crystal	space group	case	experiment	theory	remark	result
VTaO4	I41md	-	-	HSE	-	total magnetic moment per atom 0.33 Bohr magnetons per atom
cubic RuWTa2	#216	-	-	PET-OMAD-S (machine-learned potential)	-	compression modulus 247 GPa
monoclinic CdCu2GeSe3Te	#8	-1% uniaxial strain along [010]	-	r²SCANh	-	calculated E_g (direct) 0.673 eV
NbPt	Pmma	+1.6% uniaxial strain along [001], other dimensions held	-	GGA-PBEsol	-	softest optical mode frequency at q = 0 (negative if unstable) 90.81 cm-1
tetragonal Sn2Nb	#140	-	-	r²SCAN	-	E_f -0.08 eV per atom
monoclinic InBi2Te2Se2Cl	#8	-	-	rev-vdW-DF2	doubtful: it includes the strain energy of another functional's geometry	E_f -0.43 eV per atom
BaBiSbO6	P312	on the lattice of BaBiAsO6	-	AM05	-	calculated VBM–CBM gap 2.44 eV
HfTiNb8	Cmmm	+1.5% biaxial strain in the (010) plane	-	GGA-PBEsol	-	average DOS within approximately ±0.2 eV of the Fermi level 1.535 states/eV per atom; mean in-plane normal stress in the tension-positive convention 1.461 GPa
CdZn4Se4Te	Imm2	at 1.5 GPa	-	HSE	without LO-TO splitting	highest-frequency Γ mode without LO–TO splitting 235 cm-1
HgO2	Pa-3	-	HgO2 (Pbca): volume 14.62 Å³/atom (diffraction)	MACE-MPA-0 (machine-learned potential)	-	mean atomic volume 14.9 Å3/atom
wurtzite-stannite CdCu2SiS4	-	at 10 GPa	CdCu2SiS4 (orthorhombic, Pmn21) at ambient pressure: band gap 2.45 eV	DD-r²SCANH	-	calculated E_g (direct) 2.920 eV
CsNbCl6	R-3	at 2 GPa	-	GGA-PBEsol	doubtful: two programs disagree under PBEsol	mean atomic volume 25.2 Å3/atom
NaAgAl2S4	I-4	+2% biaxial strain in the (001) plane, other dimensions held	-	HSE	-	calculated E_g (direct) 3.673 eV; strain energy 6.518 meV/atom; mean in-plane normal stress in the tension-positive convention 2.251 GPa
tetragonal CdSiN2	#122	-	-	r²SCAN	-	calculated VBM–CBM gap 2.18 eV
monoclinic HfLaBa2O6	#12	-	-	OFR2	-	average DOS within approximately ±0.4 eV of the Fermi level 0.892 states/eV per atom
hexagonal GaCu6Ge	#187	-	-	HSE	-	average DOS within approximately ±0.2 eV of the Fermi level 0.250 states/eV per atom